Calculated properties

[DFT-r2SCAN] rock-salt ZrSe (space group Fm-3m, No. 225): volume = 20 Å³/atom
[G0W0 with spin-orbit coupling] TlSe3Cl (space group P2): computed energy band gap = 2.4 eV
[r2SCAN+rVV10] Ga3Te4Cl (space group Cm, No. 8): formation energy from the elements = -0.6 eV atom⁻¹
[r2SCAN+rVV10, averaged at 300 K] RbLaCd3Se5 (space group P3m1, No. 156): ⟨mh*⟩ = 1.32 m_0
[r2SCAN+D4] IrTe6I3 (space group R-3c, No. 167): net spin moment = 0.0 μB/atom
[DFT-r2SCAN] TaNb2MoCo2 (space group Fmm2, No. 42): formation energy from the elements = -0.1 eV atom⁻¹
[DFT-r2SCAN] CsMnTe2 (space group I-4m2, No. 119): site magnetic moment (max.) = 4.18 μ_B, magnetization = 0.31 T, magnitude of the spin polarization at the Fermi level = 100 %, energy by which FM order is favored over the best competing order = 26 meV per magnetic atom
[r2SCAN+rVV10] PtTeI (space group Pmmn, No. 59): ρ = 8.64 g/cc, E_hull (compound itself excluded from the hull) = 15 meV/atom, crystal binding energy relative to isolated atoms = 3.70 eV atom⁻¹, D(EF) = 0.28 per eV per atom
[r2SCAN+rVV10] Ga4As3P (space group P-43m): computed energy band gap = 1.3 eV; vs measured: Ga4As3P (alloy, F-43m): band gap 1.72 eV (film, photoluminescence)
[DFT-HSE06] LuTiO3Br (space group C2/m, No. 12): computed energy band gap = 4.2 eV
[PET-OMAD, quasi-harmonic to first order (on a structure that the potential relaxed and DFT didn't)] ordered Hf0.25Zr0.5Ti0.25 (space group P-6m2, No. 187): direction-averaged linear CTE at 300 K (MLIP) = 6.5 10⁻⁶/K, mean linear thermal expansion coefficient from 300 to 1000 K predicted by a machine-learning potential = 6.7 10⁻⁶/K, Grüneisen parameter γ at 300 K (MLIP) = 0.95, lattice thermal expansion coefficient (1/a)(da/dT) at 300 K with an ML potential = 8.7 10⁻⁶/K, coefficient of thermal expansion in the b direction at 300 K calculated with a machine learning interatomic potential = 8.7 10⁻⁶/K, MLIP-predicted c-axis CTE at 300 K = 2.0 10⁻⁶/K
[linear response in PBEsol] LiSn (space group P4/mmm, No. 123): electron-phonon mass enhancement parameter λ = 0.56
[DFT-r2SCAN] LiF3 (space group R-3c, No. 167): ρ = 2.55 g/cc, E_hull (compound itself excluded from the hull) = 306 meV/atom
[isotropic Eliashberg theory in PBEsol] Pt5CdSb (space group P4/mmm, No. 123): superconducting transition temperature from isotropic Eliashberg theory = 0.0 K
[DFT-r2SCAN] HoAgHgZn (space group F-43m) (remark: 4f moments left out): net spin moment = 0.0 μB/atom
[r2SCAN with independent particles and r2SCAN's gap, at long wavelengths] LiVO3 (space group R3c), gap: own, wavelength: 589, thickness: 500: long-wavelength refractive index (IPA) = 2.56, Δn(ω→0) in the IPA = 0.388